Computed values

Ca2N2Ni (space group C2/m) by r2SCAN+rVV10 -> density of states within about 0.2 eV of the Fermi level 0.254 states/eV per atom
CoH5Sr2 (space group I4mm), constrained to the Sr2IrH5 lattice by HSE06 -> computed band gap 0.91 eV
ordered Ge0.5SiSn0.5C (space group I-4m2) by r2SCAN -> density of states within about 0.2 eV of the Fermi level 0.081 states/eV per atom
HfMoSe10Ti3 (space group P3m1) by PBEsol+DMFT -> computed band gap 0.00 eV
Nb (space group Im-3m), +1.6% biaxial strain in the (110) plane, other dimensions held by MACE-MPA-0 (machine-learned potential) -> energy relative to the unstrained cell 8.814 meV/atom, mean in-plane stress, positive in tension 4.646 GPa
As2BeSi (space group Amm2) by MS1 -> formation energy -0.20 eV per atom
Fe15Pd (space group Pm-3m) by OFR2 -> density of states within about 0.4 eV of the Fermi level 0.849 states/eV per atom, spin polarisation near the Fermi level 6.47 %, largest spin moment on one atom 2.526 μB
P (space group Pa-3) by r2SCAN+D3(BJ) -> volume 35.0 Å³ per atom; vs experimental value: P (Cmce): volume 19.03 Å³/atom (293 K, diffraction)
BiInNi3Pd (space group P-6m2) by HSE06 -> density of states within about 0.2 eV of the Fermi level 0.490 states/eV per atom
Ag9Cr2Ti (space group P4/mmm) by MACE-MPA-0 (machine-learned potential) -> lowest optical phonon at the zone centre (negative if imaginary) 53.71 cm⁻¹
ordered CrSeCl0.5I0.5 (space group Pmm2) by r2SCAN+rVV10 -> lattice constant a 3.652 Å, lattice constant b 5.018 Å, lattice constant c 7.973 Å, density 4.822 g/cm³, mean distance to the nearest neighbour 2.508 Å, shortest distance from I to its first shell of neighbours 2.688 Å
Ag3HfPt2Sc2 (space group Amm2), P = 20 GPa by r2SCAN -> computed band gap 0.00 eV
ordered TaW0.8Mo0.2 (space group P4/mmm) by EAM (force field) -> bulk modulus 237 GPa
La2O7Zr2 (space group C2/m) by PBEsol -> electron effective mass 0.54 electron masses
CO3Pb (space group Pmmn) by HSE06 -> computed band gap 4.86 eV; vs experimental value: CO3Pb (Pnma): band gap 4.4 eV
RbBe4As3 (space group P4/mmm) by HSE06 -> computed smallest direct gap 1.464 eV
GeSe2Te3Y6 (space group C2/m) by r2SCAN -> formation energy -1.72 eV per atom
Pt5Mn (space group P4/mmm) by r2SCAN (remark: not the ground state) -> volume 15.1 Å³ per atom
SnAu2Br8 (space group P-1) by r2SCAN+D3(BJ) -> volume 29.9 Å³ per atom
Pt2S5SeTi (space group P3m1), biaxial ε∥ = -1%, (0001) plane by rev-vdW-DF2 -> volume 19.1 Å³ per atom
ordered In0.75Al0.25P0.5Sb0.5 (space group Amm2), +2% strain along [100], no Poisson relaxation by PBEsol -> energy relative to the unstrained cell 3.116 meV/atom, uniaxial stress, positive in tension 1.768 GPa
Zn6NPBi2 (space group Fm-3m) by HSE06 (remark: doubtful) -> density of states within about 0.2 eV of the Fermi level 0.208 states/eV per atom
InGaTe2 (space group I222) by PET-MAD-S 1.6 (machine-learned potential) -> formation energy -0.32 eV per atom
GdNbO4 (space group C2/c), biaxial ε∥ = +1%, (001) plane by SevenNet-0 (machine-learned potential) -> volume 13.3 Å³ per atom